First-principles data

Crystal & Symmetry & System & Functional & Remark & Result & experiment \\
\hline
Ag5 Cu1 Sn2 & Pmm2, no. 25 & -3% uniaxial strain along [100] & r2SCAN & - & mean density of states in a window of roughly ±0.2 eV centred on EF 0.265 states/eV per atom; elastic strain energy 3.990 meV/atom; uniaxial stress (tension positive) -2.287 GPa & - \\
Hg1 Te2 Zn1 & P-4m2, no. 115 & +1% biaxial strain in the (001) plane & Stillinger-Weber (force field) & - & atomic volume 31.2 Å³ per atom & - \\
S1 Se1 Sn2 & Pmc21, no. 26 & - & SevenNet-0 (machine-learned potential) & doubtful: it includes the strain energy of another functional's geometry & ΔEf -0.44 eV per atom & - \\
hexagonal Ge2Sb2Te5 & P-3m1 & -1.6% biaxial strain in the (0001) plane & rVV10 & - & lowest zone-centre optic mode frequency (negative when imaginary) -40.74 1/cm & - \\
CuScCr2Se6 & R3 & - & SevenNet-0 (machine-learned potential) & - & atomic volume 20.9 Å³ per atom & - \\
Br1 Cl1 O2 Sb2 & - & atomically thin sheet, +4.8% uniaxial strain in its plane, at right angles to a shortest lattice vector, other dimensions held & PBEsol & doubtful & elastic strain energy 9.370 meV/atom & - \\
Li3 O4 Ta1 & I4/mmm, no. 139 & - & PBE+rVV10L & doubtful: it includes the strain energy of another functional's geometry & ΔEf -2.50 eV per atom & - \\
Si1 Ta1 & Cmmm, no. 65 & - & r2SCAN & without LO-TO splitting & highest Γ-point phonon frequency 401 1/cm & - \\
Al2 N5 Sc1 Y2 & R3m, no. 160 & - & SevenNet-l3i5 (machine-learned potential) & - & elastic stiffness coefficient c44 22.36 GPa; Poisson's ratio νH in the Hill approximation 0.365; longitudinal sound speed in the polycrystalline material 7.034 km s⁻¹; polycrystalline transverse sound velocity 3.246 km s⁻¹; θD from elastic constants 447.1 K & - \\
RuPtS4 & Cmmm & on the lattice of RuSnS4 & PBE & - & calculated band gap Eg 0.00 eV & - \\
In5AlBi6 & P-4m2 & - & PBE+D3(BJ) & doubtful & mean density of states in a window of roughly ±0.4 eV centred on EF 0.249 states/eV per atom & - \\
Nb1 Se5 Te3 W3 & Cm, no. 8 & +2% biaxial strain in the (100) plane & PBE+D3(BJ) & - & unit cell dimension a 26.41 Å; unit cell dimension b 3.467 Å; unit-cell edge length c 6.005 Å; crystal density 8.823 g/cc; mean NN distance 2.600 Å; min. Te–1NN distance 2.720 Å & - \\
AlB3N2Sb2 & Pmm2 & - & PBEsol & doubtful: it includes the strain energy of another functional's geometry & ΔEf 0.24 eV per atom & - \\
La1 O6 Rb1 Sr1 Te1 & F-43m, no. 216 & - & HSE06@PBE & - & calculated band gap Eg 4.84 eV & - \\
Cu2 Lu1 Tl1 & Fm-3m, no. 225 & - & PET-OMAD-S (machine-learned potential) & - & atomic volume 17.3 Å³ per atom & - \\
Hf3 O8 Sn1 & I-42m, no. 121 & - & PBEsol+U & - & calculated smallest direct gap 3.794 eV & - \\
Al1 Ga2 P3 & I-4m2, no. 119 & +0.75% biaxial strain in the (001) plane & PBEsol & - & atomic volume 20.4 Å³ per atom & - \\
Cr1 O9 W2 & P4/mmm, no. 123 & - & MS2 & - & magnetic moment per atom 0.00 Bohr magnetons per atom & - \\
Be3 Mg1 O4 & Pm, no. 6 & - & rSCAN & - & electron effective mass 0.51 m_0 & - \\
Ta & Im-3m, no. 229 & at 20 GPa & CHGNet 0.3.0 (machine-learned potential) & - & atomic volume 16.9 Å³ per atom & Ta (Im-3m) at ambient pressure: volume 18.06 Å³/atom (diffraction) \\
Ba2 O6 Ti1 Zr1 & Fm-3m, no. 225 & - & WC & - & calculated smallest direct gap 2.211 eV & - \\
Co6 Ge6 Nb1 & P6/mmm, no. 191 & - & MACE-MPA-0 (machine-learned potential) & - & elastic stiffness coefficient c44 60.83 GPa & - \\
Mg5ZnS6 & R3 & - & HSE06@PBE & - & calculated band gap Eg 4.12 eV & - \\
Hf1 Pt1 S2 Se2 & P2/m, no. 10 & - & PBE & doubtful: it includes the strain energy of another functional's geometry & ΔEf -0.84 eV per atom & - \\